Calculated properties

Crystal & Symmetry & Method & Result & lab value \\
\hline
AgBI4 & I222, No. 23 & HSE & calculated smallest direct gap 3.26 eV & - \\
H3LiMn & R3c, No. 161 & HSE & calculated smallest direct gap 3.45 eV & - \\
LaVF7 & Pmmn & HSE & calculated smallest direct gap 3.44 eV & - \\
CaBr2 & P-3m1 & GGA-PBE & calculated smallest direct gap 4.89 eV & - \\
NaBiTe2 & I4/mcm & HSEsol & calculated smallest direct gap 0.87 eV; ρ 6.22 g cm⁻³; ΔE vs. competing phases 184 meV/atom & - \\
BeCa2N2 & I4/mmm, No. 139 & HSE & calculated smallest direct gap 2.08 eV & - \\
Ba2LaAuO6 & C2/m & HSE & calculated smallest direct gap 3.44 eV & - \\
Br6CoLiRb2 & P-3m1, No. 164 & HSE & calculated smallest direct gap 2.74 eV & - \\
Se2Sn & I-42d, No. 122 & HSE & calculated smallest direct gap 2.33 eV; ρ 4.56 g cm⁻³; ΔE vs. competing phases 19 meV/atom & Se2Sn (P-3m1): smallest direct gap 1.62 eV (optical measurement); Se2Sn (trigonal, P-3m1): density 6.01 g/cm³ \\
MgO3Th & Pnma, No. 62 & GGA-PBE & calculated smallest direct gap 4.75 eV & - \\
ZnGaBS4 & I-4 & r2SCANh & calculated smallest direct gap 3.10 eV; ρ 3.62 g cm⁻³ & - \\
BeBr6Nb & P1, No. 1 & HSE & calculated smallest direct gap 1.02 eV & - \\
CaSe4SnSr2 & Cm, No. 8 & HSE & calculated smallest direct gap 1.08 eV & - \\
TlAgS2 & I-42d & HSE & calculated smallest direct gap 0.39 eV & - \\
O4Rb2TlV & Imm2, No. 44 & HSE & calculated smallest direct gap 4.68 eV & - \\
Br2Cl4K2Pd & I4/mmm, No. 139 & HSEsol & calculated smallest direct gap 1.90 eV; ρ 3.35 g cm⁻³; ΔE vs. competing phases 4 meV/atom & - \\